Relaxed structures from a DFT study of B on Ce's site in CeO2 (Fm-3m)

They can include metastable forms and reference structures, such as a clean host or a free molecule. Learned potentials proposed many of the starting structures, and made any amorphous part.

A periodic cell (BCe19O40, charge +2, atomic moments summing to 0.8 μB), relaxed in r2SCAN with forces of up to 0.12 eV/Å left:
60
Lattice="-2.7188 5.4377 8.1565 8.1565 5.4377 2.7188 -8.1565 5.4377 -2.7188" pbc="T T T"
O -4.11 4.1 -1.359
O -6.607 6.928 -1.295
Ce -5.4 5.535 -0.002
Ce -2.711 2.782 0.087
Ce -2.635 8.183 0.059
O -1.31 4.139 1.339
O 1.424 4.165 1.328
O 1.44 6.865 1.334
O -4.061 9.545 1.312
O -4.049 4.119 1.398
O -6.784 6.784 1.374
O -4.028 6.837 1.373
O -1.31 6.764 1.402
O -1.397 9.405 1.449
O 1.401 9.506 1.409
Ce 0.023 2.668 2.636
Ce -2.67 10.897 2.622
Ce -2.697 5.433 2.741
Ce 2.778 5.476 2.688
Ce -5.418 8.161 2.68
Ce -0.037 8.165 2.731
O 1.4 4.074 4.034
O 4.036 6.838 4.037
O -6.826 9.49 4.037
O -4.094 9.534 4.04
O -1.332 4.036 4.091
O -4.07 6.809 4.082
O 1.37 6.771 4.05
O -1.364 9.533 4.087
O 1.381 9.498 4.051
O -4.141 12.232 4.051
O -1.349 12.191 4.078
O -1.345 6.799 4.234
O 6.673 6.956 4.172
O -9.616 9.738 4.188
Ce 0.112 5.375 5.307
Ce -2.766 8.29 5.341
Ce -2.707 13.468 5.321
Ce 2.699 8.166 5.407
Ce -5.464 10.891 5.438
Ce 0.022 10.855 5.414
O -3.987 6.827 6.824
O 1.146 6.786 6.785
O -1.356 9.353 6.788
O 1.381 9.528 6.786
O 4.088 9.495 6.813
O -4.098 9.571 6.757
O -1.315 12.244 6.766
O 1.378 12.223 6.778
O -6.68 12.264 6.809
O -4.016 12.296 6.782
O -2.649 6.313 7.08
Ce -2.685 10.889 8.147
Ce 2.707 10.88 8.076
Ce 0.067 13.572 8.147
Ce 0.076 8.211 8.264
O 1.484 9.535 9.489
O 4.321 9.671 9.535
O 1.485 12.269 9.462
B 5.482 10.332 9.75

A periodic cell (BCe19O40, charge +1), relaxed in r2SCAN with forces of up to 0.26 eV/Å left:
60
Lattice="-2.7188 5.4377 8.1565 8.1565 5.4377 2.7188 -8.1565 5.4377 -2.7188" pbc="T T T"
O -6.623 6.927 -1.305
Ce -5.449 5.456 -0.041
Ce -2.7 2.774 0.089
Ce -2.654 8.168 0.076
O -1.316 4.138 1.332
O 1.42 4.142 1.333
O 1.414 6.788 1.313
O -4.098 9.532 1.317
O -4.058 4.099 1.386
O -6.801 6.783 1.374
O -4.038 6.815 1.374
O -1.306 6.767 1.384
O -1.443 9.4 1.445
O 1.513 9.397 1.49
Ce 0.028 2.656 2.63
Ce -2.671 10.886 2.609
Ce -2.689 5.448 2.731
Ce 2.773 5.47 2.693
Ce -5.439 8.145 2.681
Ce 0.032 8.217 2.683
O 1.381 4.077 4.033
O 1.383 6.787 4.039
O 4.04 6.829 4.049
O -6.834 9.512 4.026
O -4.089 9.533 4.031
O -4.132 12.239 4.047
O -1.332 4.039 4.069
O -4.068 6.812 4.081
O 1.359 9.523 4.137
O -1.36 9.554 4.085
O -9.615 9.748 4.146
O -1.358 12.198 4.08
O -1.337 6.805 4.222
O 6.683 6.945 4.16
Ce 0.104 5.386 5.298
Ce -2.744 8.293 5.321
Ce -2.699 13.475 5.324
Ce 2.695 8.176 5.42
Ce -5.46 10.896 5.434
Ce 0.022 10.868 5.44
O -4.059 9.568 6.744
O -3.981 6.838 6.818
O 1.148 6.797 6.769
O -1.342 9.354 6.785
O 1.389 9.534 6.831
O 4.091 9.508 6.811
O -6.736 9.558 6.779
O 1.376 12.235 6.8
O -6.693 12.262 6.801
O -4.027 12.299 6.773
O -1.331 12.264 6.765
O -2.651 6.326 7.069
Ce -2.681 10.886 8.136
Ce 2.696 10.898 8.082
Ce 0.025 13.631 8.22
Ce 0.073 8.2 8.277
O 1.475 9.539 9.502
O 4.316 9.677 9.538
O 1.467 12.281 9.488
B 5.483 10.339 9.737

A periodic cell (BCe38O78, charge +1), relaxed in r2SCAN:
117
Lattice="-8.1565 5.4377 8.1565 -8.1565 -8.1565 5.4377 8.1565 5.4377 8.1565" pbc="T T T"
O -1.486 -1.497 1.481
Ce -2.675 -0.007 2.69
O -4.066 -4.076 4.113
O -4.076 -1.368 4.064
O -1.348 -1.359 4.133
O -1.345 1.337 4.128
O 1.355 1.341 4.108
O -4.08 1.359 4.074
Ce -2.7 -2.71 5.432
Ce -5.41 -0.012 5.43
Ce -2.703 2.684 5.424
Ce 2.72 2.697 5.427
Ce 0.001 -0.008 5.458
Ce -5.401 -5.393 5.561
O -4.074 -4.08 6.825
O -6.796 -3.988 6.778
O -4.079 -1.362 6.78
O -1.358 -1.378 6.841
O -6.799 -1.294 6.784
O -4.076 1.337 6.812
O -1.362 1.354 6.811
O 1.371 1.353 6.808
O -6.789 1.458 6.759
O -4.123 4.051 6.76
O -1.363 4.074 6.78
O 1.387 4.072 6.78
O 4.173 4.069 6.772
O -6.643 -6.651 6.882
O -6.914 4.319 6.888
Ce -8.154 -5.48 8.129
Ce -2.74 0.003 8.137
Ce 0.002 2.735 8.125
Ce 2.727 5.427 8.145
Ce -5.465 -2.7 8.157
Ce -8.158 0.01 8.153
Ce -5.451 2.727 8.231
Ce -2.733 5.425 8.151
O -9.515 -4.091 9.498
O -6.791 -4.09 9.507
O -4.081 -4.065 9.511
O -9.506 -1.376 9.511
O -6.805 -1.378 9.509
O -4.093 -1.358 9.501
O -1.373 -1.362 9.539
O -9.528 1.301 9.496
O -6.804 1.304 9.491
O -4.095 1.369 9.539
O -1.373 1.37 9.494
O 1.343 1.37 9.496
O -4.04 4.089 9.485
O -1.358 4.074 9.496
O 1.352 4.071 9.498
O 4.028 4.064 9.489
O -6.667 3.932 9.667
Ce -8.159 -2.735 10.845
Ce -2.79 -2.735 10.812
Ce -0.056 0.105 10.781
Ce -0.003 5.393 10.827
Ce -10.881 0.004 10.886
Ce -5.444 0.006 10.889
Ce -8.158 2.745 10.867
Ce -2.744 2.732 10.891
Ce 2.734 2.702 10.882
Ce -5.482 5.438 10.853
O -12.462 -1.376 12.22
O -9.594 -1.366 12.222
O -6.799 -1.367 12.224
O -4.002 -1.358 12.2
O 1.353 1.147 12.215
O -9.522 1.347 12.233
O -6.797 1.351 12.236
O -1.373 1.361 12.2
O 1.366 3.981 12.219
O -4.088 4.079 12.226
O -1.367 4.071 12.226
O 1.356 6.723 12.202
O -4.071 6.809 12.243
O -1.348 6.766 12.204
O -1.307 -1.351 12.273
O -4.094 1.367 12.265
O -6.807 4.079 12.324
O 0.033 -1.847 12.536
Ce 0.005 8.028 13.503
Ce -8.162 -0.006 13.588
Ce -5.449 2.719 13.599
Ce -0.008 2.723 13.582
Ce -2.744 5.437 13.592
Ce -2.733 0.028 13.686
O -12.156 -1.358 14.944
O -9.496 -1.374 14.933
O -6.807 -1.374 14.931
O -4.139 -1.372 14.926
O -1.35 1.434 14.921
O -4.081 4.079 14.943
O -1.358 4.121 14.941
O -1.364 6.865 14.917
O -6.807 1.348 14.968
O -9.505 1.352 14.972
O -4.078 1.352 14.974
O -4.083 6.783 14.986
O -1.137 9.66 14.995
O -1.509 -1.2 15.087
O -6.797 4.061 15.069
Ce -10.865 -0.019 16.304
Ce -5.439 -0.039 16.285
Ce -8.162 2.701 16.332
Ce -2.682 2.731 16.296
Ce -5.426 5.442 16.317
Ce -2.699 8.165 16.382
O -9.521 1.326 17.702
O -6.778 1.298 17.696
O -4.062 1.353 17.651
O -4.048 4.063 17.651
O -4.08 6.788 17.706
O -6.779 4.068 17.863
Ce -5.326 2.654 18.929
B -8.134 2.172 20.636

A periodic cell (BCe38O78, charge +2, atomic moments summing to 0.8 μB), relaxed in r2SCAN:
117
Lattice="-8.1565 5.4377 8.1565 -8.1565 -8.1565 5.4377 8.1565 5.4377 8.1565" pbc="T T T"
O -1.447 -1.495 1.473
Ce -2.669 0.002 2.685
O -4.073 -4.083 4.114
O -4.069 -1.371 4.06
O -1.343 -1.372 4.137
O -1.327 1.328 4.12
O -4.065 1.357 4.064
O 1.374 1.353 4.115
Ce -2.71 -2.714 5.443
Ce -5.406 -0.026 5.413
Ce -2.686 2.684 5.412
Ce 2.728 2.718 5.439
Ce 0.013 -0.008 5.451
Ce -5.398 -5.389 5.553
O -4.074 -4.081 6.825
O -6.79 -4.003 6.777
O -4.075 -1.366 6.779
O -1.35 -1.377 6.836
O -6.796 -1.299 6.785
O -4.065 1.335 6.796
O -1.349 1.349 6.798
O -6.768 1.447 6.759
O 1.377 1.355 6.805
O -4.113 4.037 6.759
O -1.361 4.073 6.78
O 1.391 4.075 6.781
O 4.177 4.075 6.774
O -6.638 -6.68 6.882
O -6.909 4.315 6.927
Ce -8.153 -5.473 8.124
Ce -2.723 -0.006 8.136
Ce 0.005 2.732 8.121
Ce -5.462 -2.695 8.159
Ce -8.15 0.012 8.155
Ce -5.399 2.682 8.159
Ce -2.732 5.422 8.155
O -9.509 -4.098 9.494
O -6.788 -4.07 9.508
O -4.076 -4.056 9.511
O -9.503 -1.377 9.511
O -4.092 -1.356 9.501
O -1.367 -1.362 9.532
O -6.804 -1.337 9.509
O -9.522 1.295 9.509
O -6.776 1.39 9.509
O -4.078 1.359 9.511
O -1.364 1.373 9.489
O 1.351 1.369 9.492
O -4.115 4.068 9.501
O -1.388 4.076 9.494
O 1.35 4.07 9.497
O 4.05 4.061 9.488
O -6.774 4.044 9.581
Ce -8.158 -2.728 10.849
Ce -2.785 -2.727 10.809
Ce -0.051 0.107 10.775
Ce 0.001 5.39 10.829
Ce -10.89 -0.011 10.887
Ce -5.442 0.014 10.89
Ce -8.224 2.709 10.902
Ce -2.745 2.732 10.888
Ce 2.737 2.698 10.876
Ce -5.436 5.512 10.891
O -12.462 -1.388 12.225
O -9.598 -1.374 12.228
O -6.796 -1.369 12.223
O -3.999 -1.347 12.199
O 1.353 1.144 12.214
O -9.537 1.341 12.238
O -6.818 1.344 12.249
O -4.105 1.383 12.248
O -1.377 1.362 12.194
O 1.374 3.979 12.217
O -6.781 4.065 12.235
O -4.072 4.106 12.234
O -1.358 4.069 12.226
O 1.362 6.721 12.201
O -4.061 6.828 12.247
O -1.34 6.768 12.209
O -1.3 -1.348 12.267
O 0.039 -1.849 12.53
Ce 0.008 8.027 13.498
Ce -5.425 -2.724 13.583
Ce -8.156 -0.015 13.597
Ce -5.445 2.722 13.591
Ce -0.004 2.722 13.579
Ce -2.73 5.435 13.599
Ce -2.727 0.029 13.68
O -9.49 -1.377 14.935
O -6.8 -1.374 14.932
O -4.13 -1.372 14.925
O -1.345 1.435 14.918
O -4.075 4.08 14.946
O -1.349 4.127 14.947
O -1.348 6.864 14.927
O -12.147 -1.357 14.953
O -9.5 1.354 14.973
O -6.798 1.351 14.979
O -4.072 1.353 14.963
O -6.792 4.065 15.025
O -4.072 6.79 14.987
O -1.134 9.66 14.986
O -1.502 -1.198 15.085
Ce -10.85 -0.006 16.306
Ce -5.431 -0.039 16.284
Ce -8.154 2.702 16.326
Ce -2.679 2.731 16.293
Ce -5.421 5.444 16.309
Ce -2.697 8.162 16.372
O -4.057 1.354 17.649
O -9.512 1.327 17.698
O -6.773 1.298 17.713
O -4.048 4.059 17.655
O -4.072 6.785 17.702
O -6.774 4.064 17.839
Ce -5.326 2.654 18.922
B -8.134 2.171 20.639

A periodic cell (BCe19O40, charge +2, net moment 1 μB), relaxed in HSE06 with forces of up to 0.15 eV/Å left:
60
Lattice="-2.7188 5.4377 8.1565 8.1565 5.4377 2.7188 -8.1565 5.4377 -2.7188" pbc="T T T"
O -4.118 4.103 -1.357
O -6.578 6.969 -1.262
Ce -5.389 5.556 0.007
Ce -2.711 2.789 0.092
Ce -2.633 8.176 0.08
O -1.305 4.131 1.331
O 1.429 4.189 1.331
O 1.448 6.883 1.339
O -4.076 9.559 1.306
O -4.034 4.124 1.4
O -1.307 6.747 1.414
O -6.783 6.778 1.386
O -4.028 6.849 1.371
O 1.401 9.511 1.416
O -1.439 9.369 1.476
Ce 0.021 2.671 2.633
Ce -2.676 10.891 2.61
Ce 2.775 5.486 2.683
Ce -0.056 8.149 2.744
Ce -5.417 8.165 2.685
Ce -2.69 5.42 2.755
O 1.396 4.075 4.045
O 4.027 6.852 4.033
O -6.821 9.485 4.043
O -4.085 9.522 4.041
O 1.382 9.487 4.048
O -1.331 4.033 4.077
O -4.07 6.802 4.068
O 1.371 6.76 4.057
O -1.36 9.535 4.093
O -4.145 12.231 4.055
O -1.359 12.19 4.082
O -1.339 6.803 4.236
O 6.65 6.971 4.193
O -9.624 9.736 4.158
Ce 0.129 5.369 5.302
Ce -2.769 8.305 5.334
Ce -2.713 13.447 5.317
Ce 2.695 8.176 5.406
Ce 0.024 10.857 5.412
Ce -5.468 10.889 5.455
O -3.981 6.827 6.803
O 1.13 6.79 6.79
O -1.357 9.337 6.789
O 1.388 9.543 6.78
O 4.088 9.489 6.802
O -4.1 9.58 6.751
O -1.302 12.227 6.765
O 1.389 12.223 6.783
O -6.67 12.255 6.814
O -4.007 12.299 6.79
O -2.672 6.308 7.05
Ce -2.677 10.889 8.149
Ce 2.708 10.88 8.058
Ce 0.083 13.553 8.152
Ce 0.089 8.227 8.28
O 1.487 9.529 9.482
O 4.318 9.666 9.506
O 1.482 12.267 9.452
B 5.476 10.331 9.713

A periodic cell (BCe19O40, charge +1), relaxed in HSE06 with forces of up to 0.14 eV/Å left:
60
Lattice="-2.7188 5.4377 8.1565 8.1565 5.4377 2.7188 -8.1565 5.4377 -2.7188" pbc="T T T"
O -6.598 6.961 -1.274
Ce -5.451 5.462 -0.042
Ce -2.7 2.78 0.1
Ce -2.656 8.153 0.095
O -1.319 4.136 1.324
O 1.425 4.153 1.339
O 1.42 6.788 1.312
O -4.1 9.538 1.318
O -4.051 4.095 1.383
O -6.806 6.785 1.378
O -4.035 6.823 1.376
O -1.307 6.756 1.399
O -1.47 9.376 1.464
O 1.531 9.382 1.513
Ce 0.025 2.669 2.631
Ce -2.676 10.883 2.608
Ce -2.689 5.441 2.742
Ce 2.778 5.474 2.693
Ce -5.439 8.145 2.687
Ce 0.041 8.211 2.678
O 1.389 4.081 4.043
O 1.396 6.783 4.036
O 4.044 6.83 4.046
O -6.831 9.505 4.037
O -4.083 9.522 4.034
O -1.333 4.039 4.06
O -4.069 6.809 4.067
O 1.36 9.521 4.144
O -1.353 9.553 4.078
O -9.629 9.751 4.118
O -4.148 12.239 4.056
O -1.371 12.201 4.081
O -1.335 6.801 4.236
O 6.664 6.966 4.186
Ce 0.126 5.384 5.288
Ce -2.738 8.312 5.311
Ce -2.708 13.459 5.317
Ce 2.697 8.178 5.418
Ce 0.017 10.874 5.435
Ce -5.46 10.889 5.453
O -4.06 9.58 6.741
O -3.983 6.838 6.795
O 1.13 6.804 6.772
O -1.337 9.347 6.784
O 1.397 9.545 6.822
O 4.086 9.503 6.795
O -6.745 9.559 6.78
O 1.386 12.225 6.794
O -6.69 12.253 6.8
O -4.024 12.305 6.783
O -1.33 12.254 6.761
O -2.675 6.319 7.042
Ce -2.681 10.887 8.141
Ce 2.688 10.896 8.059
Ce 0.029 13.618 8.234
Ce 0.09 8.22 8.295
O 1.483 9.537 9.503
O 4.314 9.676 9.507
O 1.463 12.283 9.484
B 5.474 10.341 9.703

A periodic cell (BCe19O40, charge +2, net moment 1 μB), relaxed in DD-RSH-CAM:
60
Lattice="-2.7188 5.4377 8.1565 8.1565 5.4377 2.7188 -8.1565 5.4377 -2.7188" pbc="T T T"
O -4.123 4.094 -1.349
O -6.57 6.988 -1.24
Ce -5.385 5.567 0.008
Ce -2.711 2.788 0.111
Ce -2.637 8.165 0.094
O -1.296 4.117 1.325
O 1.429 4.204 1.34
O 1.442 6.892 1.345
O -4.085 9.571 1.31
O -4.021 4.125 1.403
O -1.306 6.735 1.419
O -6.784 6.77 1.398
O -4.031 6.86 1.356
O 1.402 9.514 1.419
O -1.459 9.354 1.494
Ce 0.015 2.668 2.628
Ce -2.67 10.891 2.601
Ce 2.77 5.49 2.693
Ce -5.415 8.167 2.687
Ce -2.682 5.408 2.758
Ce -0.065 8.147 2.752
O 4.029 6.859 4.037
O -4.076 9.504 4.043
O 1.388 9.476 4.047
O -1.334 4.048 4.06
O 1.391 4.07 4.055
O 1.377 6.749 4.059
O -4.062 6.785 4.052
O -6.816 9.497 4.051
O -1.355 9.549 4.102
O -9.638 9.747 4.126
O -4.145 12.217 4.067
O -1.359 12.201 4.083
O -1.33 6.82 4.231
O 6.65 6.963 4.198
Ce 0.144 5.366 5.294
Ce -2.767 8.315 5.328
Ce -2.72 13.434 5.307
Ce 2.697 8.18 5.403
Ce 0.029 10.865 5.405
Ce -5.475 10.884 5.469
O -3.993 6.825 6.784
O 1.125 6.81 6.787
O -1.357 9.327 6.799
O 4.085 9.473 6.798
O -4.104 9.588 6.752
O 1.392 9.564 6.774
O -6.671 12.235 6.809
O -1.296 12.218 6.768
O 1.398 12.237 6.793
O -4.007 12.311 6.803
O -2.694 6.306 7.01
Ce 2.705 10.879 8.04
Ce -2.677 10.889 8.161
Ce 0.101 13.54 8.164
Ce 0.099 8.236 8.292
O 1.485 9.511 9.479
O 4.315 9.67 9.488
O 1.471 12.259 9.457
B 5.467 10.337 9.68

A periodic cell (BCe19O40, charge +1), relaxed in DD-RSH-CAM:
60
Lattice="-2.7188 5.4377 8.1565 8.1565 5.4377 2.7188 -8.1565 5.4377 -2.7188" pbc="T T T"
O -6.592 6.967 -1.259
Ce -5.456 5.46 -0.05
Ce -2.705 2.784 0.115
Ce -2.66 8.14 0.11
O -1.313 4.13 1.32
O 1.422 4.158 1.347
O 1.415 6.791 1.314
O -4.103 9.547 1.318
O -4.042 4.093 1.385
O -6.803 6.784 1.383
O -4.028 6.836 1.365
O -1.302 6.752 1.408
O -1.478 9.369 1.477
O 1.531 9.381 1.518
Ce 0.025 2.665 2.628
Ce -2.669 10.878 2.603
Ce -2.682 5.436 2.748
Ce 2.773 5.477 2.698
Ce -5.435 8.144 2.69
Ce 0.047 8.218 2.674
O -1.332 4.043 4.046
O 1.398 6.779 4.036
O 4.047 6.832 4.049
O -6.83 9.506 4.049
O -4.074 9.509 4.036
O 1.388 4.084 4.054
O -4.066 6.799 4.055
O 1.365 9.518 4.144
O -1.347 9.555 4.084
O -9.642 9.769 4.092
O -4.146 12.234 4.068
O -1.369 12.2 4.086
O -1.335 6.801 4.242
O 6.659 6.967 4.197
Ce 0.138 5.381 5.281
Ce -2.739 8.319 5.302
Ce -2.712 13.447 5.309
Ce 2.7 8.183 5.417
Ce 0.024 10.878 5.429
Ce -5.462 10.882 5.466
O -4.063 9.587 6.741
O -4 6.838 6.779
O 1.126 6.817 6.768
O -1.337 9.345 6.791
O 4.084 9.496 6.789
O -6.749 9.556 6.785
O 1.401 9.555 6.819
O -6.692 12.235 6.793
O 1.396 12.226 6.793
O -4.025 12.311 6.796
O -1.323 12.254 6.765
O -2.7 6.32 7.009
Ce 2.686 10.896 8.042
Ce -2.681 10.89 8.153
Ce 0.101 8.226 8.309
Ce 0.036 13.615 8.254
O 1.478 9.522 9.5
O 4.314 9.681 9.484
O 1.448 12.28 9.484
B 5.463 10.351 9.672
